formula & space group & measured & functional & formation energy from the elements [eV atom⁻¹] \\
\hline
TiCuAs$_2$ & P4/nmm & - & GGA-PBE & -0.41 \\
Ca3Zn4Si2 & Imm2 & - & r²SCAN & -0.39 \\
PbBiO$_2$Cl & P4/mmm & - & r²SCAN+rVV10 & -1.48 \\
orthorhombic EuNiO$_3$ perovskite & - & - & GGA-PBE & -1.85 \\
Tl$_2$InAlSe$_4$ & I-42m & - & r²SCAN+rVV10 & -0.77 \\
Sr$_2$Pt$_9$Au$_8$ & R-3m & - & r²SCAN & -0.34 \\
wurtzite-stannite Cu$_{2}$GeS$_{4}$Zn & - & - & GGA-PBE & -0.46 \\
TlAuI$_2$ & I4/mcm & - & r²SCAN+rVV10 & -0.35 \\
Ag3SI & R3 & - & r²SCAN+rVV10 & -0.15 \\
Mn$_3$Fe$_4$Pd$_8$Al$_9$ & P4/mmm & - & r²SCAN & -0.58 \\
Zn4Ni2GeO8 & I4/mmm & - & GGA-PBEsol & -1.26 \\
Ba$_2$AsF & Pmmn & - & r²SCAN & -2.37 \\
Mg$_3$Au & Pm-3m & - & GGA-PBEsol & -0.34 \\
K7Si3C32F21 & P3 & - & r²SCAN+rVV10 & -1.54 \\
LiPbIrF$_6$ & R3 & - & r²SCAN & -2.23 \\
orthorhombic Bi$_2$Se$_3$ & - & Bi2Se3 (R-3m): formation enthalpy -139 kJ/mol (at 298 K, by electromotive force measurements) & r²SCAN+rVV10 & -0.43 \\